1. TiGe2O6 (space group C2/c): r2SCAN mass per unit volume 3.65 g cm⁻³, atomisation energy per atom 5.52 eV atom⁻¹
2. ScZr3C3 (space group P2/m), dilute O solute: r2SCAN+rVV10 solution energy of O on the C site -7.75 eV, C-site substitutional solution enthalpy of O at solute saturation -0.74 eV, relaxation volume of O on the C site -4.0 Å3
3. MgNi6SnN2 (space group Fm-3m): r2SCAN shear modulus μ 69 GPa, Young modulus 186 GPa
4. TiNi8Rh3Pt5Zn2Al13 (space group P1): r2SCAN magnetic moment 0.00 μB per atom
5. CoGe4O10 (space group P42/mnm): r2SCAN+U volume 9.2 Å3/atom
6. Mg2AsCl (space group I-42d), (101) surface: r2SCAN+rVV10 (remark: perhaps lowered by a distortion) surface energy 0.58 J/m²
7. Lu3RuC (space group P4/mmm), He_i: r2SCAN (remark: in a cell of 20 atoms) He binding energy (one added atom) -1.97 eV, ΔV on adding one He atom 5.1 Å3
8. Cs4Mg3F10 (space group I4/mmm), (001) facet: r2SCAN+rVV10 surface energy 0.19 J/m²
9. CaCrO4 (space group I41/amd): r2SCAN+U volume 13.6 Å3/atom; vs experiment: volume 13.89 Å³/atom (diffraction)
10. Mg3TaN4 (space group I4/mmm): r2SCAN shear modulus μ 120 GPa, Young modulus 295 GPa
11. Li2VCl6 (space group R-3): HSE06 calculated Eg^dir 2.26 eV
12. tetragonal barium acetylide: PBE0 magnetic moment 0.00 μB per atom